## monoclinic ZnPt20Ag15 intermetallic (Cm)
r²SCAN+SOC results
near-Fermi-level density of states (DOS, window half-width ≈ 0.4 eV): 0.714 states/eV per atom

## triclinic Ni2SeTe2(010) (P-1), 10.6 Å film
BLYP results
near-Fermi-level density of states (DOS, window half-width ≈ 0.2 eV): 0.766 states/eV per atom

## Ba2Pt3PdGe4 (P-4m2), neutral Pt vacancy (4-fold site), 30-atom cell, from the pure elements
r2SCAN results
defect formation enthalpy ΔH_f: 1.59 eV

## tetragonal Cu3Al intermetallic (I4/mmm), Pd-on-Cu substitution (Pd_Cu) (site 2 of 2), 16.7% Pd
AM05 results
near-Fermi-level density of states (DOS, window half-width ≈ 0.4 eV): 0.317 states/eV per atom

## Mg3Hf2TiN6 (magnesium hafnium titanium nitride), (100) slab, about 13 Å thick (on the ordered crystal's own axes), with Zn for the outermost Mg
PBEsol results
ionization potential: 4.25 eV

## orthorhombic ordered Ta1.5Nb0.5Ru3 (Amm2)
r2SCAN results
computed E_gap: 0.00 eV

## rhombohedral double perovskite Ba2BiTaO6, Ir-on-Ta substitution (Ir_Ta), 1 in 4
HSE06 results
remark: doubtful
computed largest E_g near the Fermi energy: 1.299 eV
experimental value: Ba2BiTaO6 (R-3): band gap = 3.2 eV (film, 40 nm, optical absorption)

## monoclinic Y2Sc2AlN5 (yttrium scandium aluminum nitride) (C2/m), (100) slab, 14.1 Å film
r2SCAN results
ionization potential: 2.77 eV

## orthorhombic Y3Cu2 intermetallic (Cmmm)
PBEsol results
bulk elastic modulus: 62 GPa

## InGaS2Se (Cm), Br substituting for S (next to 1 Ga and 2 In), 1 in 12
PBEsol+D3(BJ) results
remark: doubtful: it includes the strain energy of another functional's geometry
ΔE_sub: 1.17 eV

## orthorhombic ordered Mg0.5Zn0.5S(001) (Pnma), 20.6 Å film
HSE06 results
surface energy γ: 0.50 J m⁻²

## MnAl (P4/mmm), In substituting for Al, 1 in 16
r2SCAN results
near-Fermi-level density of states (DOS, window half-width ≈ 0.4 eV): 0.511 states/eV per atom
spin polarisation in the vicinity of the Fermi level: -42.55 %
total spin moment m_s of the cell: 41.38 μ_B
largest on-site spin moment: 2.721 μ_B

## monoclinic ordered Hg0.375Zn0.625S (Pm), neutral S-site vacancy (V_S) (site 7 of 8), 32-atom cell
HSE06 results
computed largest E_g near the Fermi energy: 2.093 eV
computed electronic gap between occupied and empty levels: 2.093 eV

## rhombohedral CdHg3S3Se (R3m), Bi-on-Hg substitution (Bi_Hg) (next to 1 S and 3 Se), 1 in 12
r2SCAN results
unit-cell parameter a: 4.252 Å
unit cell dimension c: 42.08 Å
average nearest-neighbor distance at the 4-coordinate dopant site: 2.800 Å
relative variation of the volume per atom: 2.280 %

## monoclinic AlAsO4(100) (P2_1), 8.9 Å film
HISS results
remark: doubtful: a missing or small moment may come from starting with too little spin, or none
computed direct band gap: 0.208 eV

## Sc3Rh4Cu (R-3m), neutral Sc-on-Rh antisite (14-fold site), 32-atom cell, from the pure elements
HSE06 results
remark: doubtful: it includes the strain energy of another functional's geometry
defect formation enthalpy ΔH_f: 2.18 eV

## Mg2GeO4 (Fd-3m), P substituting for Ge, 1 in 8
HSE06 results
remark: doubtful
total spin moment m_s of the cell: 0.000 μ_B
largest on-site spin moment: 0.000 μ_B

## tetragonal ScFe4Si2 (scandium iron silicide) (P4_2/mnm), (001) slab, 9.3 Å film
r2SCAN results
net magnetic moment μ: 1.21 μ_B/atom

## hexagonal Sc2HfZn6 intermetallic (P6/mmm), neutral Sc-on-Zn antisite (Sc_Zn), 27-atom cell, from the pure elements
r2SCAN results
defect formation enthalpy ΔH_f: 1.35 eV

## rock-salt LuS (Fm-3m)
LDA results
near-Fermi-level density of states (DOS, window half-width ≈ 0.4 eV): 0.390 states/eV per atom

## In5GaSb6 (C2), (100) surface, 6.8 Å film
HSE06 results
ionization potential: 4.92 eV

## beta-GaSe (P63/mmc), Ru substituting for Ga, 1 in 16
r²SCAN+D3(BJ) results
ΔE_sub: 2.72 eV

## Nb3Mo2CrC6 (C2/m)
HSE06 results
heat of formation: 0.00 eV atom⁻¹

## cubic Au3VSe4 (gold vanadium selenide) (P-43m)
SCAN+rVV10 results
atomic volume: 25.2 A^3/atom